Calculated properties

* orthorhombic Ag2Nb(S2)(P2S6) (space group Pnma): HSE cell volume per atom 22 Å^3/atom [expt.: volume = 20.92 Å³/atom (diffraction)]
* face-centered cubic Ni: r2SCAN0 cell volume per atom 12 Å^3/atom [expt.: volume = 10.94 Å³/atom (diffraction)]
* C14 ZrAl2 (space group P63/mmc): PET-MAD (a learned potential that was trained on r2SCAN), at its own relaxed structure and not DFT's cell volume per atom 17 Å^3/atom
* tetragonal Na3WO4Cl (space group P4/nmm): revTPSS cell volume per atom 17 Å^3/atom [expt.: volume = 16.83 Å³/atom (293 K, diffraction)]
* beta-brass (CuZn): OFR2 cell volume per atom 12 Å^3/atom [expt.: volume = 12.77 Å³/atom (diffraction)]
* D019 Mn3Ge: revPBE+D3 cell volume per atom 12 Å^3/atom
* monoclinic B4C (space group Cm): PBE0 cell volume per atom 7 Å^3/atom
* chalcopyrite AgInSe2: SCAN cell volume per atom 28 Å^3/atom [expt.: volume = 27.00 Å³/atom (diffraction)]
* LiH (space group Fm-3m): vdW-DF2 cell volume per atom 8 Å^3/atom [expt.: volume = 8.16 Å³/atom (diffraction)]
* tetragonal ZnBr2 (space group I41/acd): r2SCAN-L cell volume per atom 31 Å^3/atom [expt.: volume = 29.42 Å³/atom (diffraction)]
* α-ZrPt: PBE+D3 cell volume per atom 19 Å^3/atom [expt.: ZrPt (Pm-3m): volume = 18.13 Å³/atom (diffraction)]
* monoclinic CrF2 (space group P21/c): MS2 cell volume per atom 13 Å^3/atom [expt.: volume = 12.96 Å³/atom (diffraction)]
* orthorhombic Cd2SnO4 (space group Pbam): r²SCAN cell volume per atom 13 Å^3/atom [expt.: volume = 12.51 Å³/atom (diffraction)]
* hexagonal Lu5Sn3 (space group P63/mcm): HSE06+D3 cell volume per atom 25 Å^3/atom
* rhombohedral Tl2O (space group R-3m): BLYP (remark: it relaxed far from the starting structure) cell volume per atom 49 Å^3/atom [expt.: volume = 22.51 Å³/atom (diffraction)]
* orthorhombic BaSn2S5 (space group Pccn): r2SCANh cell volume per atom 26 Å^3/atom [expt.: volume = 25.21 Å³/atom (293 K, diffraction)]
* Cu3SbSe3 (space group Pnma): revPBE+D3 (remark: it relaxed far from the starting structure) cell volume per atom 18 Å^3/atom [expt.: volume = 20.70 Å³/atom (diffraction)]
* D024 HfPd3: AM05 cell volume per atom 15 Å^3/atom [expt.: volume = 15.57 Å³/atom (diffraction)]
* PbCu2O2 (space group C2/c): optB86b-vdW cell volume per atom 15 Å^3/atom [expt.: volume = 15.08 Å³/atom (diffraction)]
* Cs3Bi2I6Cl3 (space group P-3m1): GGA-PBEsol cell volume per atom 41 Å^3/atom
* Cs2CuNbSe4 (space group Fddd): optB88-vdW cell volume per atom 33 Å^3/atom [expt.: volume = 33.39 Å³/atom (293 K, diffraction)]
* Fe2TiO4 (space group Imma): vdW-DF3-opt2 cell volume per atom 11 Å^3/atom [expt.: Fe2TiO4 (Fd-3m): volume = 11.14 Å³/atom (diffraction)]
* L21 Fe2VSn: r²SCAN cell volume per atom 14 Å^3/atom [expt.: volume = 13.23 Å³/atom (diffraction)]
* cubic GdRh (space group Pm-3m): RPBE cell volume per atom 21 Å^3/atom [expt.: volume = 20.27 Å³/atom (diffraction)]
* A15 Zr3Au: GGA-PBEsol cell volume per atom 20 Å^3/atom [expt.: volume = 20.64 Å³/atom (diffraction)]
* Ti3GeC2 (space group P63/mmc): r2SCAN+D3 cell volume per atom 12 Å^3/atom
* 3R-ZrCl2: revPBE+D3 cell volume per atom 21 Å^3/atom [expt.: volume = 21.33 Å³/atom (diffraction)]
* orthorhombic Rb3Ti3O(PO4)3(P2O7) (space group Pca21): B3LYP cell volume per atom 14 Å^3/atom
* KFeO2 (space group Pbca): optB86b-vdW cell volume per atom 15 Å^3/atom [expt.: volume = 15.55 Å³/atom (diffraction)]
* alpha-BeCl2 (space group Ibam): B3LYP (remark: it relaxed far from the starting structure) cell volume per atom 65 Å^3/atom [expt.: volume = 22.58 Å³/atom (diffraction)]
* triclinic Rb2In2(Te4O10)(TeO3)2 (space group P-1): HSE06+D3 cell volume per atom 17 Å^3/atom [expt.: volume = 17.27 Å³/atom (298 K, diffraction)]
* cubic Li2S: LDA cell volume per atom 14 Å^3/atom [expt.: volume = 15.62 Å³/atom (diffraction)]